Within PBEsol, ordered RuGe$_{0.5}$Si$_{0.5}$ (space group No. 123) is found to have a volume of 12.9 Å³/atom.
Within WC, rhombohedral PbNa₄CTe (space group R3m) is found to have a volume of 30.1 Å³/atom.
Within MACE-MPA-0 (machine-learned potential), PtNiGeSi (space group No. 31) (+2.25% biaxial strain in the (100) plane) is found to have a volume of 14.8 Å³/atom.
As measured, AgGaSe2 (I-42d) has a volume of 24.26 Å³/atom (diffraction). chalcopyrite AgGaSe2 (space group I-42d) was studied in r²SCAN, where its volume equals 24.9 Å³/atom.
As measured, ZrO2 (P42/nmc) has a volume of 11.13 Å³/atom (diffraction). ZrO2 (space group P42/nmc) was studied in PBEsol, where its volume equals 11.1 Å³/atom.
InAgO (space group P4/mmm) was studied in PBE, where its volume equals 18.1 Å³/atom.
In the lab, Cs4Au6S5 (P31m) shows a volume of 32.04 Å³/atom (diffraction). Cs$_4$Au$_6$S$_5$ (space group No. 157) was studied in PW91, where its volume equals 34.6 Å³/atom.
Within PBE+D3(BJ), TiPt3SSe7 (space group Pm) (remark: doubtful: it relaxed to a cell whose proportions differ from the given one's by over 8%) is found to have a volume of 20.1 Å³/atom.